Simulation summary

Fe3PtNi4 (P4/mmm)
functional: MACE-MPA-0 (machine-learned potential)
volume: 12.0 Å³ per atom

rutile germanium dioxide, biaxially strained by -3% in the (001) plane, cell otherwise fixed
functional: RPBE
hole mass (harmonic mean over directions): 1.300 m_e
energy relative to the unstrained cell: 21.75 meV/atom
mean in-plane stress, positive in tension: -12.53 GPa

InGa2N3 (Imm2, No. 44)
functional: HSE06
calculated band gap: 1.85 eV

NbW2MoSe8 (Imm2), +2.25% biaxial strain in the (010) plane, other dimensions held
functional: optB88-vdW
calculated band gap: 0.00 eV

TiGeSi2O8 (P3m1, No. 156), external pressure of 20 GPa
functional: HSEsol
calculated band gap: 6.28 eV

silicon-III
functional: GFN1-xTB (tight binding)
volume: 20.2 Å³ per atom
experiment: volume = 18.26 Å³/atom (diffraction)

Si3CO8 (C2/m, No. 12), external pressure of 8 GPa
functional: HSE06@PBE
calculated band gap: 5.15 eV

MgIn2Si2 (P4mm, No. 99)
functional: TPSS
remark: doubtful: it includes the strain energy of another functional's geometry
formation energy: 0.36 eV per atom

Ba3AsSb (Pm-3m)
functional: vdW-DF-C09
volume: 45.0 Å³ per atom

InGa3Al4N8 (Cm)
functional: LDA
hole mass (harmonic mean over directions): 0.767 m_e

HfMn4Al8 (I4/mmm, No. 139)
functional: PBE
formation energy: -0.34 eV per atom

La2O3 (P6/mmm), started as P321
functional: PBEsol
calculated smallest direct gap: 1.931 eV
experiment: La2O3 (C-form, Ia-3): optical gap = 5.6 eV (film, onset of strong absorption, UV absorption edge)

SrHfRu2Si2 (P4mm)
functional: PBE
density of states within about 0.2 eV of the Fermi level: 0.680 states/eV per atom

ordered GeS0.5Se0.5 (Pmn2_1, No. 31), under biaxial strain of +1.6% in the (010) plane
functional: rev-vdW-DF2
longest distance from Se to its first shell of neighbours: 2.597 Å
strain normal to the (010) plane: -0.697 %

SnZr2GeO8 (P-4m2)
functional: PBEsol
density: 6.324 g/cm³
mean distance to the nearest neighbour: 2.001 Å
lattice constant a: 3.511 Å
lattice constant c: 10.69 Å
mean distance from the Sn site to its 4 nearest neighbours: 2.023 Å

Sb2S3, sheet
functional: HSE06@PBE
electron affinity: 5.01 eV

WC-type VN (P-6m2)
functional: RPBE
remark: doubtful
density of states within about 0.2 eV of the Fermi level: 0.155 states/eV per atom

RbInCuN2 (P-4m2)
functional: PBE
net magnetic moment: 0.00 μB per atom

ScBN2 (P-6m2, No. 187)
functional: LDA
remark: doubtful: it relaxed to a cell whose proportions differ from the given one's by over 8%
volume: 12.7 Å³ per atom

Rb2LiCrF6 (Fm-3m, No. 225)
functional: r2SCAN
largest spin moment on one atom: 2.860 μB

InVO3 (R3c, No. 161), -3.6% [0001] uniaxial strain, lateral dimensions fixed
functional: LAK
density of states within about 0.2 eV of the Fermi level: 0.131 states/eV per atom
spin polarisation near the Fermi level: 99.14 %
largest spin moment on one atom: 1.822 μB

PbSiGe2 (P3m1), +0.75% biaxial strain in the (0001) plane
functional: LDA
remark: doubtful: it includes the strain energy of another functional's geometry
energy relative to the unstrained cell: 6.914 meV/atom

MgScB4 (Pmmm, No. 47)
functional: SevenNet-0 (machine-learned potential)
formation energy: -0.54 eV per atom

rock salt lanthanum arsenide (Fm-3m, No. 225)
functional: revPBE+D3(BJ)
volume: 28.4 Å³ per atom
experiment: volume = 28.72 Å³/atom (diffraction)